formula; symmetry; system; functional; volume [Å³ per atom]; experimental value
Bi2MgNd; P4/nmm; no spin; r2SCAN+rVV10; 28.8; -
hexagonal zinc monosulfide; -; -; r2SCAN+rVV10; 19.4; volume = 19.81 Å³/atom (diffraction)
ordered Mg0.25Zn0.75Se; I-42m; -; r²SCAN; 23.6; -
HgNa2F6; P21/c; no spin; r²SCAN; 14.1; -
BaTa2O6; P-31m; -; r2SCANh; 15.6; -
Mg2ZrO4; C2/m; -; r²SCAN; 12.9; -
Ca2CuSb2O8; C2/m; -; r2SCAN+U; 13.2; -
CuPO3F (copper(II) monofluorophosphate); P21/c; -; r2SCAN+U; 13.4; CuPO3F (P-1): volume = 13.04 Å³/atom (120 K, diffraction)
TiCuKSe3; P21/m; -; r²SCAN; 23.4; -
cubic Laves phase lanthanum dialuminide; -; -; r2SCAN+rVV10; 22.2; -
Zn3Rh2Y; P6/mmm; -; r²SCAN; 16.5; -
orthorhombic calcium titanium trioxide; -; -; r2SCAN+rVV10; 11.1; volume = 11.18 Å³/atom (diffraction)
CrCuSbO6; P42nm; -; r2SCAN+U; 10.2; -
ordered MgGeAs1.5P0.5; C2; -; HSE06; 24.0; -
HfSc; Pmma; -; r²SCAN; 23.2; -
Ti3O4; I4/mmm; -; r²SCAN; 9.9; -